{"formula": "Sn2Cd2Sb3P", "sg": "C2", "xc": "r²SCAN+rVV10", "B_0 [GPa]": 49}
{"formula": "RuSrO4", "sg": "I4_1/a", "xc": "DFT (r2SCAN)", "B_0 [GPa]": 73}
{"formula": "alpha-tantalum", "xc": "DFT (r2SCAN)", "B_0 [GPa]": 204, "measured": "bulk modulus 200 GPa"}
{"formula": "SrRbI3", "sg": "Cmcm", "xc": "r²SCAN+rVV10", "B_0 [GPa]": 16}
{"formula": "Al2SrSb2O7", "sg": "R32", "xc": "DFT (r2SCAN)", "B_0 [GPa]": 65}
{"formula": "HfCuGeAs", "sg": "P4/nmm", "xc": "DFT (r2SCAN)", "B_0 [GPa]": 130}
{"formula": "promethium oxide (Pm2O3)", "sg": "Ia-3", "xc": "DFT (r2SCAN)", "B_0 [GPa]": 137}
{"formula": "Ir5La2B4", "sg": "Fmmm", "xc": "DFT (r2SCAN)", "B_0 [GPa]": 218}